First-principles data

When ordered Sn0.125Si0.875C [Pm] is calculated with PET-MAD-S 1.6 (machine-learned potential), the volume is 11.0 Å³ per atom.
When CuPt [P3m1] is calculated with CHGNet 0.3.0 (machine-learned potential), the volume is 14.0 Å³ per atom.
When BaCaRu2O6 [Amm2] is calculated with SevenNet-0 (machine-learned potential), the volume is 12.9 Å³ per atom.
When Sn2SSe2Te [P3m1] (at 4 GPa) is calculated with PBE+D3(BJ), the volume is 23.7 Å³ per atom.
We ran DFT-LDA on TiVHfO6 [P3m1] and found that its volume is 9.2 Å³ per atom.
When Ruddlesden–Popper Nb2SrLi2O7 [Cmcm] (-1.5% uniaxial strain along [010]) is calculated with PET-MAD-S 1.6 (machine-learned potential), the volume is 11.6 Å³ per atom. Experimentally, unstrained Nb2SrLi2O7 (Cmcm) has a volume of 11.74 Å³/atom (diffraction).
We ran DFT (PBE) on In3AlP2Sb2 [R3m] (-0.5% uniaxial strain along [11-20]) and found that its volume is 29.9 Å³ per atom.
When RbKFBr [Pmmm] (at 1 GPa) is calculated with PET-OMAD-S (machine-learned potential), the volume is 25.3 Å³ per atom.
We ran DFT (PBE) on HfTiSr2O6 [I4/m] and found that its volume is 13.1 Å³ per atom.
When HfVN2 [P4/mmm] (-1.2% uniaxial strain along [100]) is calculated with MACE-MPA-0 (machine-learned potential) (remark: not the ground state), the volume is 10.4 Å³ per atom.
When ordered AlAs0.5P0.5 [P3m1] (-1.5% biaxial strain in the (10-10) plane) is calculated with GFN1-xTB (tight binding), the volume is 21.0 Å³ per atom.
We ran DFT (PBE) on CuIrW2 [Pmm2] and found that its volume is 14.7 Å³ per atom.
When Al4CoPr [Pmma] is calculated with DFT (PBE), the volume is 17.9 Å³ per atom.
When Mo3Ti3Ge5 [Cm] is calculated with DFT-LDA, the volume is 17.4 Å³ per atom.
When MgSiAs2O8 [Amm2] (-1% uniaxial strain along [010]) is calculated with DFT (r2SCAN), the volume is 11.1 Å³ per atom.
We ran SevenNet-l3i5 (machine-learned potential) on δ-tungsten mononitride [P-6m2] and found that its volume is 10.4 Å³ per atom. In the lab, it shows a volume of 10.23 Å³/atom (diffraction).